C5H10Cl4N3O2P3 (P-1): calculated and measured properties

Volume. Calculations give 12.83 Å³/atom with r2SCAN+rVV10. In the lab it is 13.27 Å³/atom (120 K, diffraction).